[revPBE] VS2 [Pa-3] (remark: doubtful): DOS near EF (about ±0.4 eV) = 0.927 states/eV per atom, spin polarization P close to the Fermi level = 47.64 %
[HSE06@PBE] Sn₃S₅Se, free-standing 2D crystal (remark: doubtful): electron affinity χ = 4.99 eV
[r²SCAN] Sr2HfGeO6 [Fm-3m]: effective mass of electrons = 0.44 m₀
[MACE-MPA-0 (machine-learned potential)] In₂AlN₃ [I4̄m2]: B0 = 137 GPa
[r²SCAN] YLuTa₂O₈ [C2]: shortest Y–neighbor distance in the first coordination shell = 2.289 angstrom, maximum distance from Y to its first-shell neighbors = 2.448 angstrom
[r²SCAN] Sc₂InGaSiO₈ [Cm]: calculated minimum direct band gap = 3.817 eV
[GGA-PBEsol] manganese monoarsenide [F4̄3m]: mean atomic volume = 20.9 Å^3/atom; vs lab value: MnAs (Pnma): volume = 16.73 Å³/atom (diffraction)
[DFT-LDA] HfTaV4N6 [P3m1], -0.8% biaxial strain in the (10-10) plane: mean atomic volume = 9.0 Å^3/atom
[rev-vdW-DF2] AuTlI₄ [P2₁/c], +1.5% biaxial strain in (001), no Poisson relaxation: nearest-neighbor distance averaged over all atoms = 2.813 angstrom, shortest I–neighbor distance in the first coordination shell = 2.667 angstrom, maximum distance from I to its first-shell neighbors = 2.697 angstrom
[revTPSS] SiGe₇ [P4̄3m]: calculated minimum direct band gap = 0.471 eV
[WC] InGaAlSb₃ [Cm] (remark: doubtful: it includes the strain energy of another functional's geometry): ΔHf = -0.11 eV atom⁻¹
[DFT-LDA] InAl₅N₆ [Cm]: calculated minimum direct band gap = 2.690 eV